When ordered Zn₀.₅Cd₀.₂₅Hg₀.₂₅S₀.₇₅Se₀.₂₅ [Pm, no. 6] ((001) in-plane biaxial strain of +2.4%) is calculated with r2SCAN meta-GGA, the calculated min. direct gap is 0.952 eV.

We ran revM11 on Al₃NAs₂ [I-4m2, no. 119] and found that its calculated min. direct gap is 5.679 eV.

We ran DD-r2SCANH on Sr₂LaTaO₆ [C2/m, no. 12] and found that its calculated min. direct gap is 6.471 eV.

When LaAlO₃ [P2₁/m, no. 11] is calculated with Hartree-Fock, the calculated min. direct gap is 13.67 eV. In the lab, LaAlO3 (rhombohedral perovskite, R-3c) shows a band gap of 5.5 eV (single crystal, 300 K, VUV optical absorption).